Zn3ScGaO6 (R3m); HSE06; mean atomic volume 11.5 Å³/atom
V-phase Nb4Ni4Si7; r²SCAN; mean atomic volume 13.1 Å³/atom
6H hexagonal perovskite Ba3SrTa2O9; HSE06; mean atomic volume 16.5 Å³/atom; vs lab value: volume = 16.35 Å³/atom (diffraction)
BeGeN2 (Pca21); r²SCAN; mean atomic volume 9.3 Å³/atom
ordered W0.75Mo0.25 (#225); r²SCAN; mean atomic volume 15.8 Å³/atom
La4Ti5Te3O24 (P1); r²SCAN; mean atomic volume 13.4 Å³/atom
Ca5Sb3 (#193); r²SCAN; mean atomic volume 31.0 Å³/atom; vs lab value: volume = 31.02 Å³/atom (diffraction)
zircon-type thorium germanate; HSE06; mean atomic volume 14.3 Å³/atom; vs lab value: volume = 14.24 Å³/atom (diffraction)
Rh2SnBi (#187); r²SCAN; mean atomic volume 20.0 Å³/atom
HgTeSe2 (#12); r²SCAN+rVV10; mean atomic volume 27.4 Å³/atom
ScGaO3 (#12); r²SCAN+rVV10; mean atomic volume 11.7 Å³/atom
TmZnAl (#194); r²SCAN; mean atomic volume 19.7 Å³/atom
Zr3Sb2Se (Immm); r²SCAN; mean atomic volume 23.6 Å³/atom
Cu16Cd7CrSn8Te16S16 (Fmm2); r²SCAN+rVV10; mean atomic volume 24.9 Å³/atom
Ag8Al8PoS15 (#5); r²SCAN; mean atomic volume 21.8 Å³/atom
BiMg3Cr8F48 (#1); r²SCAN+U+rVV10; mean atomic volume 12.3 Å³/atom
AsSe2 (#12); r²SCAN+D4; mean atomic volume 25.1 Å³/atom
Ti4GeSi7C (#24), no spin; r²SCAN; mean atomic volume 13.3 Å³/atom
ordered ZnSnSb0.5As1.5 (#5); r²SCAN+rVV10; mean atomic volume 26.4 Å³/atom
LiZr8Nb7C16 (P-1); r²SCAN; mean atomic volume 12.1 Å³/atom
BaVN2 (#129), no spin; r²SCAN+rVV10; mean atomic volume 15.0 Å³/atom
CsYGeS4 (#4); r²SCAN; mean atomic volume 28.0 Å³/atom
Zr8C4N3 (#12); PBEsol; mean atomic volume 13.2 Å³/atom
PrZn8Ti7F48 (R-3); r²SCAN; mean atomic volume 13.3 Å³/atom
Co7SnSi16 (Fm-3m); r²SCAN; mean atomic volume 13.4 Å³/atom
Y12Cu5Sb (#71); r²SCAN; mean atomic volume 26.0 Å³/atom
LaCu3 (Cmcm); r²SCAN; mean atomic volume 17.7 Å³/atom
AgBi5S8 (#216); r²SCAN+rVV10; mean atomic volume 27.6 Å³/atom
CdAlAsSe (#160); LDA; mean atomic volume 24.4 Å³/atom
Mn2ZnC (#194); r²SCAN; mean atomic volume 11.4 Å³/atom
olivine-type NaHoGeO4; r²SCAN; mean atomic volume 13.7 Å³/atom; vs lab value: volume = 13.85 Å³/atom (diffraction)
Sr2Bi2Se5 (Pnma); r²SCAN+rVV10; mean atomic volume 29.3 Å³/atom